Calculated properties

## Co₄RuSi₁₀ (C2/m), [010] axis strained uniaxially by +0.75%
DFT-PBE results
lattice constant a: 12.21 Å
lattice constant b: 3.838 Å
lattice constant c: 9.193 Å
density: 5.171 g/cm³
mean distance to the nearest neighbour: 2.305 Å
shortest distance from Co to its first shell of neighbours: 2.273 Å

## Zn2SSe (Cm), +1% biaxial strain in the (100) plane
DFT-PBEsol results
lattice constant a: 12.80 Å
lattice constant b: 3.924 Å
lattice constant c: 6.797 Å
density: 4.779 g/cm³
mean distance to the nearest neighbour: 2.358 Å
shortest distance from Zn to its first shell of neighbours: 2.327 Å

## RhNiCa₃O₆ (R-3c)
PBE+U results
lattice constant a: 9.218 Å
lattice constant c: 10.90 Å

## TaWSTe₃ (P3m1), under an applied pressure of 2 GPa
rev-vdW-DF2 results
lattice constant a: 3.451 Å
lattice constant c: 13.37 Å
density: 9.389 g/cm³
mean distance to the nearest neighbour: 2.663 Å
shortest distance from S to its first shell of neighbours: 2.456 Å
longest distance from S to its first shell of neighbours: 2.456 Å

## AlGa₂ScO₆ (R3)
DFT-PBEsol results
lattice constant a: 5.042 Å
lattice constant c: 13.41 Å
density: 5.187 g/cm³
mean distance to the nearest neighbour: 1.924 Å
shortest distance from Sc to its first shell of neighbours: 2.026 Å
longest distance from Sc to its first shell of neighbours: 2.186 Å

## In₂Sc₂YN₅ (C2/m)
DFT-PBEsol results
lattice constant a: 10.68 Å
lattice constant b: 3.288 Å
lattice constant c: 8.024 Å
density: 6.437 g/cm³
mean distance to the nearest neighbour: 2.263 Å

## NiPdSi₂ (Pmn2₁), [010] axis strained uniaxially by +2.4%
DFT-PBEsol results
lattice constant a: 3.309 Å
lattice constant b: 5.499 Å
lattice constant c: 5.853 Å
density: 6.900 g/cm³
mean distance to the nearest neighbour: 2.336 Å
shortest distance from Si to its first shell of neighbours: 2.328 Å

## SnZrSr₂O₆ (P4/mmm)
DFT-PBEsol results
lattice constant a: 4.102 Å
lattice constant c: 8.135 Å
density: 5.837 g/cm³
mean distance to the nearest neighbour: 2.202 Å

## FeSe (iron selenide) (P6₃/mmc)
DFT-PBEsol results
lattice constant a: 3.728 Å
lattice constant c: 4.904 Å
density: 7.584 g/cm³
mean distance to the nearest neighbour: 2.465 Å
shortest distance from Fe to its first shell of neighbours: 2.452 Å
longest distance from Fe to its first shell of neighbours: 2.477 Å
lab value: a = 3.64, c = 5.96 Å (NiAs type), density 6.7 g/cm³ (hexagonal, 298 K)

## SnFe₆NdGe₅ (Cmcm)
DFT-PBE results
lattice constant a: 8.385 Å
lattice constant b: 17.99 Å
lattice constant c: 5.193 Å

## Zn₂CdTe₃ (C222₁), biaxially strained by +0.75% in the (100) plane
DFT (r2SCAN) results
lattice constant a: 6.224 Å
lattice constant b: 18.86 Å
lattice constant c: 6.301 Å
density: 5.620 g/cm³
mean distance to the nearest neighbour: 2.687 Å
shortest distance from Zn to its first shell of neighbours: 2.655 Å

## IrTiSi (Pnma), [010] axis strained uniaxially by +1.2%
DFT-PBEsol results
lattice constant a: 6.185 Å
lattice constant b: 3.891 Å
lattice constant c: 7.159 Å
density: 10.34 g/cm³
mean distance to the nearest neighbour: 2.471 Å
shortest distance from Si to its first shell of neighbours: 2.373 Å

## SnSi₅ (P3m1), biaxially strained by -1.2% in the (0001) plane
DFT (r2SCAN) results
lattice constant a: 3.928 Å
lattice constant c: 9.829 Å
density: 3.276 g/cm³
mean distance to the nearest neighbour: 2.379 Å
shortest distance from Si to its first shell of neighbours: 2.337 Å
longest distance from Si to its first shell of neighbours: 2.592 Å

## GaZn₃Ni₃Sb (Amm2)
DFT-PBEsol results
lattice constant a: 4.225 Å
lattice constant b: 5.417 Å
lattice constant c: 9.434 Å
density: 8.671 g/cm³
mean distance to the nearest neighbour: 2.505 Å

## K2NiF4-type strontium orthostannate (I4/mmm), biaxially strained by +0.75% in the (001) plane
DFT-PBE results
lattice constant a: 4.150 Å
lattice constant c: 12.60 Å
density: 5.478 g/cm³
mean distance to the nearest neighbour: 2.165 Å
shortest distance from O to its first shell of neighbours: 2.075 Å
longest distance from O to its first shell of neighbours: 2.075 Å
lab value: unstrained Sr2SnO4 (I4/mmm): a = 4.053, c = 12.6 Å (powder XRD)

## CdZn2O3 (I-4m2), +0.75% biaxial strain in the (001) plane
DFT-PBEsol results
lattice constant a: 3.341 Å
lattice constant c: 14.21 Å
density: 6.098 g/cm³
mean distance to the nearest neighbour: 2.017 Å
shortest distance from O to its first shell of neighbours: 1.983 Å
longest distance from O to its first shell of neighbours: 2.188 Å

## PbAu₂PSb (Amm2), biaxially strained by +1.5% in the (001) plane
DFT-PBE results
lattice constant a: 12.27 Å
lattice constant b: 3.670 Å
lattice constant c: 12.06 Å
density: 9.219 g/cm³
mean distance to the nearest neighbour: 2.535 Å
shortest distance from Sb to its first shell of neighbours: 2.547 Å

## Y2GeSiO7 (Cm)
DFT-PBE results
lattice constant a: 6.981 Å
lattice constant b: 9.151 Å
lattice constant c: 4.894 Å
density: 4.245 g/cm³
mean distance to the nearest neighbour: 1.795 Å
β of the conventional cell: 102.2 °

## MgCdSiGeO6 (R3), +0.75% biaxial strain in the (0001) plane
DFT-PBE results
lattice constant a: 5.038 Å
lattice constant c: 14.32 Å
density: 5.277 g/cm³
mean distance to the nearest neighbour: 1.902 Å
shortest distance from Ge to its first shell of neighbours: 1.929 Å
longest distance from Ge to its first shell of neighbours: 1.958 Å

## C54 titanium disilicide, [001] axis strained uniaxially by -1.5%
DFT-PBE results
lattice constant a: 4.824 Å
lattice constant b: 8.273 Å
lattice constant c: 8.429 Å
density: 4.108 g/cm³
mean distance to the nearest neighbour: 2.517 Å
shortest distance from Ti to its first shell of neighbours: 2.531 Å
lab value: TiSi2 (Fddd): a = 4.8, b = 8.27, c = 8.55 Å (quoted from Rosenkranz and Frommeyer, on the paper's own axes); unstrained TiSi2 (Fddd): density 4.08 g/cm³ (X-ray density, X-ray diffraction)

## Li2NbAsO6 (R3)
DFT-PBEsol results
lattice constant a: 5.050 Å
lattice constant c: 13.97 Å
density: 4.483 g/cm³
mean distance to the nearest neighbour: 1.905 Å
shortest distance from Nb to its first shell of neighbours: 1.914 Å
longest distance from Nb to its first shell of neighbours: 2.082 Å

## TaNaSO₂ (P4/mmm), biaxially strained by +2% in the (110) plane
DFT (LDA) results
lattice constant a: 3.912 Å
lattice constant c: 5.012 Å
density: 5.806 g/cm³
mean distance to the nearest neighbour: 2.219 Å
shortest distance from Na to its first shell of neighbours: 2.720 Å
longest distance from Na to its first shell of neighbours: 2.811 Å

## TaTiSr₂O₆ (P4/mmm)
DFT-PBE results
lattice constant a: 4.011 Å
lattice constant c: 8.034 Å
density: 6.423 g/cm³
mean distance to the nearest neighbour: 2.149 Å
shortest distance from Sr to its first shell of neighbours: 2.727 Å
longest distance from Sr to its first shell of neighbours: 2.955 Å

## Ga₄TeSeS₂ (P3m1)
PBE+D3(BJ) results
lattice constant a: 3.771 Å
lattice constant c: 15.76 Å
density: 4.704 g/cm³
mean distance to the nearest neighbour: 2.443 Å